With PBEsol, we obtain for Cd$_2$SnO$_4$ (dicadmium stannate) (space group No. 55) (biaxial ε$_∥$ = -2.4%, (100) plane) an atomic volume of 12 A^3/atom. As measured, unstrained Cd2SnO4 (Pbam) has a volume of 12.51 Å³/atom (diffraction).
Calculations on ordered Ga$_{0.6}$Al$_{0.4}$N (space group No. 160) with r2SCAN (remark: without LO-TO splitting) yield a highest phonon wavenumber at q = 0 (without LO–TO splitting) of 831 cm^-1.
Calculations on BiCa$_4$ISe$_2$ (space group No. 139) with PBEsol (remark: doubtful) yield a harmonic average of the effective mass of holes over crystal directions of 0.379 m_0.
Calculations on GaIn$_3$Se$_2$Y$_4$ (space group No. 6) (uniaxial strain ε = +1.6% along [010]) with r2SCAN yield an atomic volume of 25 A^3/atom.
With HSE06+D3(BJ), we obtain for ZrPtSe2Te2 (space group P3m1) (+0.75% uniaxial strain along [11-20]) a near-Fermi-level density of states (DOS, window half-width ≈ 0.2 eV) of 0.162 states/eV per atom, a strain energy per atom of 0.470 meV per atom and a uniaxial stress (tension positive) of 0.839 GPa.
With PET-OMAD-S (machine-learned potential), we obtain for ordered VSi$_{0.25}$Ge$_{0.75}$ (space group No. 146) a Hill shear modulus of 82.80 GPa, a modulus of elasticity (Hill average) of 213.2 GPa, a highest zone-center phonon frequency of the computed cell of 425.4 cm^-1, a VGe–VSi mixing energy (P213 endmembers as reference) of 4.749 meV per atom, a ν (Hill average) of 0.287 and a longitudinal sound velocity v$_l$ (polycrystalline) of 6.377 km s⁻¹.
Calculations on ordered SrTe$_{0.8}$Se$_{0.2}$ (space group No. 12) with r2SCAN (remark: doubtful) yield an electron effective mass of 0.37 m_0.
With HSE06, we obtain for GaNbO$_4$ (gallium orthoniobate) (space group No. 12) (biaxial ε$_∥$ = +1.5%, (010) plane) an atomic volume of 13 A^3/atom. Experiment gives unstrained GaNbO4 (C2) a volume of 12.59 Å³/atom (diffraction).
With PBEsol+SOC, we obtain for VPdSb (space group F-43m) (at 2.5 GPa) a calculated bandgap energy of 0.0 eV.
With HSE12, we obtain for Bi$_2$HfO$_6$Sr (space group No. 146) (P = 6 GPa) a calculated direct gap E$_g$,dir of 4.613 eV.
With PBEsol+U, we obtain for Ge$_3$O$_8$Pb (space group No. 10) an electron effective mass of 0.20 m_0.
Calculations on CuAu-ordered copper aluminum selenide (uniaxial strain ε = +1.6% along [110]) with r2SCAN+D3(BJ) (remark: without LO-TO splitting) yield a highest phonon wavenumber at q = 0 (without LO–TO splitting) of 378 cm^-1.
With PBEsol, we obtain for BaGe$_2$ (barium digermanide) (space group No. 164) (same cell size and shape as BaSi$_2$) a lowest q = 0 optical phonon frequency ν$_{opt}$ (minus sign if imaginary) of 118.9 cm^-1.
Calculations on MnNb$_4$ (space group No. 87) (biaxial ε$_∥$ = +2%, (001) plane) with PBEsol (remark: without LO-TO splitting) yield a highest phonon wavenumber at q = 0 (without LO–TO splitting) of 246 cm^-1.
With r2SCAN-L, we obtain for CdCu$_2$O$_8$V$_2$Zn (space group No. 12) a calculated bandgap energy of 1.1 eV.
With PBEsol+SOC, we obtain for TaIr (space group Cmcm) (remark: doubtful: it includes the strain energy of another functional's geometry) an E$_{form}$ of -0.6 eV/atom.
With PBEsol, we obtain for As$_2$BiGa$_4$P (space group No. 82) a transverse sound velocity v$_t$ of the polycrystalline aggregate of 2.543 km s⁻¹ and a θ$_D$ from the mean sound velocity of 291.7 K.
With r2SCAN, we obtain for tetragonal CuIn2AsSe2 (space group I-4m2) a mass density of 5.622 g/cc, an average nearest-neighbour interatomic distance of 2.530 Å, an a of 4.212 Å, a lattice constant c of 17.52 Å and a Se-site bond length averaged over the 4 nearest neighbours of 2.539 Å.
Calculations on Ge$_4$Pb$_7$Sn (space group No. 156) with r2SCAN yield a near-Fermi-level density of states (DOS, window half-width ≈ 0.4 eV) of 0.519 states/eV per atom.
With r2SCAN, we obtain for Ga4AlN5 (space group I-4m2) an E$_{form}$ of -0.8 eV/atom.
Calculations on Hg$_3$MgSSeTe$_2$ (space group No. 6) with r2SCAN yield a lowest q = 0 optical phonon frequency ν$_{opt}$ (minus sign if imaginary) of 15.68 cm^-1.
Calculations on K$_3$O$_9$SbTa$_2$ (space group No. 164) with MACE-MPA-0 (machine-learned potential) yield a K$_0$ of 163 GPa.
Calculations on AlInS$_3$ (space group No. 12) with r2SCAN+D3(BJ) yield an E$_{form}$ of -1.0 eV/atom.
With r2SCAN, we obtain for HgI$_3$Na (space group No. 12) a harmonic average of the effective mass of holes over crystal directions of 0.672 m_0.
Calculations on TaRuCo (space group P63/mmc) (at 3 GPa) with r2SCAN+rVV10 yield a near-Fermi-level density of states (DOS, window half-width ≈ 0.2 eV) of 0.592 states/eV per atom.
With r2SCAN, we obtain for CsSbZn (space group No. 187) an atomic volume of 37 A^3/atom.
With PBEsol, we obtain for AlSiP (space group P3m1) (-1.5% biaxial strain in the (0001) plane) a lowest q = 0 optical phonon frequency ν$_{opt}$ (minus sign if imaginary) of 87.34 cm^-1, a lattice thermal conductivity (κ$_{xx}$ + κ$_{yy}$ + κ$_{zz}$)/3 at room temperature of 70.07 W/(m·K), a phonon thermal conductivity κ$_{ph}$ in the plane normal to c at room temperature of 72.45 W/(m·K), a lattice thermal conductivity in the c direction at room temperature of 65.31 W/(m·K) and a mean κ$_{lat}$ of the monoisotopic crystal at room temperature of 70.78 W/(m·K).
Calculations on ZrRhPdAg (space group Pmmm) with r2SCAN yield a near-Fermi-level density of states (DOS, window half-width ≈ 0.2 eV) of 0.200 states/eV per atom and an average v$_F$ of 4.135 10⁵ m/s.
Calculations on Pd$_3$W (space group No. 139) (same cell size and shape as NbPd$_3$) with HSE06 yield a near-Fermi-level density of states (DOS, window half-width ≈ 0.2 eV) of 0.522 states/eV per atom and an average v$_F$ of 5.085 10⁵ m/s.
With PBEsol, we obtain for GeHf$_3$Mg$_2$O$_{10}$ (space group No. 8) an E$_{form}$ of -3.0 eV/atom.
Calculations on As$_4$Ba$_3$Cu$_2$Mg$_2$ (space group No. 164) with PBEsol yield a K$_0$ of 54 GPa.
Calculations on HgPb$_2$Se$_4$Sn (space group No. 166) with PBEsol (remark: without LO-TO splitting) yield a highest phonon wavenumber at q = 0 (without LO–TO splitting) of 147 cm^-1.